Crystal & Space group & Case & Method & Remark & Result & experiment \\
\hline
barium metaniobate (BaNb2O6) & #162 & - & MACE-MPA-0 (machine-learned potential) & - & elastic constant C44 29.86 GPa; highest zone-center phonon frequency of the computed cell 714.4 cm-1; VRH Poisson's ratio 0.315; polycrystalline longitudinal sound velocity 5.218 km/s; polycrystalline transverse sound velocity 2.710 km/s; θ_D from the mean sound velocity 355.8 K & - \\
GaTe & - & sheet & PBE+D3 & - & ionization energy 5.13 eV & - \\
Al1 N3 Sc2 & #12 & (001)-oriented surface, 11.8 Å thick & MACE-MPA-0 (machine-learned potential) & - & E_surf 1.97 J/m2 & - \\
rutile GeO2 & P42/mnm & (001) surface, 4.4 Å film & rigid-ion Morse (force field) & - & E_surf 2.82 J/m2 & - \\
ordered GaP0.8Sb0.2 & #44 & (100)-oriented surface, 6.0 Å thick & PBEsol & - & ionization energy 5.24 eV & - \\
Mo1 Re1 S2 Te2 & #44 & sulfur-site iodine (IS) (next to 2 Mo and 1 Re), 1-in-8 replacement & revTPSS & - & D(E) averaged from about 0.4 eV below to about 0.4 eV above E_F 0.388 states/eV per atom & - \\
Ge2 Th3 & #127 & (101)-oriented surface, 5.5 Å thick & r²SCAN & - & electron work function 3.19 eV & - \\
titanium aluminide (TiAl) & #187 & (11-20)-oriented surface, 5.8 Å thick & MEAM (force field) & - & E_surf 1.80 J/m2 & - \\
ordered In0.5Al0.5N & #122 & (110)-oriented surface, 8.3 Å thick & PBE & doubtful: it includes the strain energy of another functional's geometry & E_surf 1.83 J/m2 & - \\
Rh2 Sn1 & #62 & (100)-oriented surface, 8.3 Å thick & PBEsol & - & electron work function 4.50 eV & - \\
c-boron phosphide & - & (110)-oriented surface, 9.6 Å thick & PBE & doubtful: it includes the strain energy of another functional's geometry & E_surf 1.98 J/m2 & - \\
alpha-hafnium & - & (11-20)-oriented surface, 4.8 Å thick & PBE & - & D(E) averaged from about 0.2 eV below to about 0.2 eV above E_F 1.079 states/eV per atom & - \\
Hg2 Mn1 O6 Re1 & #225 & - & optB88-vdW & not the ground state & magnetic moment 0.40 Bohr magnetons per atom & - \\
LaCuNCl & R3m & - & PW91 & - & formation energy -1.19 eV atom⁻¹ & - \\
PtNiSi2 & Pmc21 & (010) surface, 5.8 Å film & PBE & doubtful: it includes the strain energy of another functional's geometry & E_surf 1.93 J/m2 & - \\
L12 LiAl3 & - & (111)-oriented surface, 11.6 Å thick & PBE+D2 & doubtful: it includes the strain energy of another functional's geometry & E_surf 1.13 J/m2 & - \\
C5 Hf2 Ta3 & #8 & - & MACE-MPA-0 (machine-learned potential) & - & modulus of rigidity (Hill average) 49.66 GPa; Young's modulus (Voigt–Reuss–Hill average) 139.3 GPa; highest zone-center phonon frequency of the computed cell 574.1 cm-1; VRH Poisson's ratio 0.402; polycrystalline longitudinal sound velocity 4.842 km/s; polycrystalline transverse sound velocity 1.957 km/s & - \\
Y2C electride & R-3m & (11-20) surface, 8.9 Å film & LDA & doubtful: it includes the strain energy of another functional's geometry & E_surf 1.44 J/m2 & - \\
Al2InB3SbAs5 & Cm & - & AM05 & doubtful: it includes the strain energy of another functional's geometry & E_mix (ref. Al2InB3Sb6 and Al2InB3As6, both Cm) -36.58 meV per atom & - \\
Ge2 Si3 Sn1 & #44 & neutral germanium vacancy (VGe) (next to 2 Ge and 2 Si), relative to the pure elements, supercell of 30 atoms & r²SCAN & doubtful: it includes the strain energy of another functional's geometry & formation enthalpy 2.13 eV & - \\
Bi1 Sb3 Se6 & #8 & neutral bismuth-on-selenium antisite (BiSe) (site 6 of 6), relative to the pure elements, supercell of 30 atoms & LDA & doubtful: it includes the strain energy of another functional's geometry & formation enthalpy 1.70 eV & - \\
Ba1 Fe1 O3 & #221 & - & HSEsol & - & magnetic moment 0.80 Bohr magnetons per atom & saturation moment per atom = 0.7 μB (cubic perovskite, powder, in a saturating field, magnetisation) \\
Co3 Pd1 Si4 & #146 & silicon-site gallium (GaSi) (next to 6 Co, 1 Pd and 6 Si), doped with 12.5% gallium & LDA & - & D(E) averaged from about 0.4 eV below to about 0.4 eV above E_F 0.305 states/eV per atom & - \\
Ga4AlSb5 & Imm2 & (100) surface, 4.4 Å film & PBE & - & mean nearest-neighbor separation 2.639 Å; film thickness t from the outermost nuclear positions 2.780 Å; shortest interatomic distance d_min 2.637 Å & - \\